pyrite-type MnTe2 (Pa-3): theory against experiment

Formation energy. Calculations give -0.128 eV/atom with optB86b-vdW, -0.514 eV/atom with HSE06, -0.508 eV/atom with HSEsol, -0.137 eV/atom with vdW-DF-cx, -0.616 eV/atom with r²SCAN0, -0.076 eV/atom with LDA, -0.528 eV/atom with PBE0, -0.405 eV/atom with r²SCAN, -0.387 eV/atom with LAK, -0.114 eV/atom with AM05, -0.107 eV/atom with PBE, -0.12 eV/atom with vdW-DF2, -0.507 eV/atom with r²SCANh and -0.107 eV/atom with PBEsol. Measurements give -124.7 kJ/mol, or -0.4308 eV/atom (formation enthalpy, powder, 298 K, EMF with liquid electrolyte).

Lattice constant a. Calculations give 6.367 Å with PBEsol, 6.271 Å with LDA, 7.078 Å with BLYP, 7.069 Å with PBE+U, 6.528 Å with rev-vdW-DF2, 6.986 Å with HSE06, 6.626 Å with OFR2, 6.952 Å with r²SCAN, 6.533 Å with revTPSS, 6.614 Å with PBE, 6.99 Å with PBE0, 6.801 Å with MS2, 6.748 Å with rVV10 and 6.898 Å with r²SCAN+rVV10. Experiment gives 6.954 Å (pyrite), 6.94 Å (cP12) and 6.943 Å.

Bulk modulus. Calculations give 44 GPa with r²SCAN+rVV10 and 42 GPa with r²SCAN. Measurements give 34.6 GPa (high-pressure neutron powder diffraction) and 32.4 GPa (pyrite).